DFT results

When ClSeY (space group No. 216) (on the lattice of LaSeCl) is calculated with evGW@r2SCAN, the onset of strong absorption (10 per μm) is 4.965 eV, the reflectance at 589 nm is 13.87 %, the refractive index at 589 nm is 2.187, the extinction coefficient at 589 nm is 0.000, the refractive index at 193 nm is 2.383 and the extinction coefficient at 193 nm is 1.777.
We ran GGA-PBEsol on AlZn<sub>2</sub>Zr (space group No. 123) and found that its elastic constant C13 is 87.61 GPa, its elastic constant C33 is 134.0 GPa, its elastic constant C44 is 89.24 GPa, its Drude plasma energy (mean over directions) is 5.986 eV, its Drude plasma energy (in the basal plane) is 6.872 eV and its Drude plasma energy (along c) is 3.613 eV.
When CsLi<sub>2</sub>RbTe<sub>2</sub> (space group No. 99) is calculated with OFR2, the energy of formation is -1.1 eV/atom.
When Br<sub>4</sub>In<sub>3</sub>Tl (space group No. 65) is calculated with r²SCAN (remark: without LO-TO splitting), the top optical phonon is 95 cm-1.
When Co<sub>2</sub>GeIn<sub>2</sub> (space group No. 164) is calculated with GGA-PBEsol, the density of states within about 0.2 eV of the Fermi level is 0.725 states/eV per atom, the shear modulus (Hill average) is 59.94 GPa, the Young's modulus (Hill average) is 156.2 GPa, the elastic constant C11 is 210.7 GPa, the elastic constant C12 is 112.5 GPa and the elastic constant C13 is 94.37 GPa.
We ran GGA-PBEsol on Br<sub>4</sub>Rb<sub>2</sub>Se (space group No. 139) and found that its mean electron mass is 0.62 m_e.
When TiMo3 (space group Fm-3m) is calculated with HSE, the volume is 15 Å³/atom.
When AlB2-type tantalum diboride is calculated with rMS-RPBEl, the volume is 9 Å³/atom. When it is measured, the volume is 8.98 Å³/atom (diffraction).